{"formula": "NiCuAl3", "sg": "P-3m1", "xc": "SevenNet-l3i5 (machine-learned potential)", "lowest optical-branch frequency at the BZ center (negative for an imaginary mode) [cm-1]": 75.36}
{"formula": "Ni2FePt", "sg": "P4/mmm", "xc": "GGA-PBEsol", "net magnetization [μ_B/atom]": 1.2}
{"formula": "TeO2", "sg": "P43212", "case": "(001) surface, 5.6 Å film", "xc": "CHGNet 0.3.0 (machine-learned potential)", "specific surface energy [J/m2]": 0.5}
{"formula": "(010)-oriented WMoO5 surface", "sg": "Amm2", "case": "3.7 Å thin film", "xc": "PET-OMat-S (machine-learned potential)", "specific surface energy [J/m2]": 0.5}
{"formula": "In2AsP", "sg": "P-4m2", "case": "Se substituting for P (site 1 of 2), 1 in 6", "xc": "GGA-PBEsol", "energy of substitution [eV]": 0.1}
{"formula": "In2TeSe", "sg": "P6_3mc", "case": "2D form, 1L", "xc": "LDA+SOC", "remark": "doubtful", "E_vac − E_CBM [eV]": 4.5}
{"formula": "2H-tantalum disulphide", "case": "2D form, number of layers: 4", "xc": "vdW-DF-cx", "work function Φ [eV]": 6.0, "measured": "TaS2 (P63/mmc): work function 5.6 eV"}
{"formula": "WMoSe2Te2", "sg": "P-6m2", "case": "bismuth incorporated on the tellurium sublattice, 12.5% Bi doping, +1.2% biaxial strain in the (0001) plane", "xc": "vdW-DF-C09", "remark": "doubtful", "M_tot per cell [Bohr magnetons]": 0.388, "highest spin magnetic moment among all atomic sites [Bohr magnetons]": 0.057}
{"formula": "NbSSe", "sg": "P-6m2", "xc": "MS2", "remark": "doubtful", "density of states within about 0.4 eV of the Fermi energy [states/eV per atom]": 0.680}
{"formula": "Mg6P3BrCl2", "sg": "R32", "xc": "PET-OMAD-S+D3(BJ) (machine-learned potential)", "ΔHf [eV per atom]": -0.9}
{"formula": "beta-brass (CuZn)", "case": "(110) surface plane, 12.5 Å thin film", "xc": "r²SCAN+D3(BJ)", "remark": "doubtful: it includes the strain energy of another functional's geometry", "specific surface energy [J/m2]": 1.8}
{"formula": "CdZnSeTe", "sg": "R3m", "case": "gallium incorporated on the cadmium sublattice, 1 out of 7", "xc": "GGA-PBEsol", "energy of substitution [eV]": 1.0}
{"formula": "ScGeBi3Te7", "sg": "P3m1", "xc": "HSE", "computed maximum gap around the Fermi energy [eV]": 1.197, "computed HOMO-LUMO gap [eV]": 1.197}
{"formula": "CuHFCl", "sg": "R3m", "case": "2D form, number of layers: 3", "xc": "PBE+D3(BJ)", "remark": "doubtful", "work function Φ [eV]": 9.5}
{"formula": "tellurium", "sg": "Pm-3m", "xc": "GGA-PBEsol", "lattice parameter a [Å]": 3.150}
{"formula": "CdHg4Te5", "sg": "I-4m2", "xc": "PBEsol+D3", "remark": "doubtful", "elastic constant C44 [GPa]": 16.68, "Poisson's ratio (Voigt–Reuss–Hill average)": 0.391, "longitudinal sound velocity vl (polycrystalline) [km/s]": 2.942, "transverse elastic wave velocity in the polycrystal [km/s]": 1.247, "θD from elastic constants [K]": 129.1}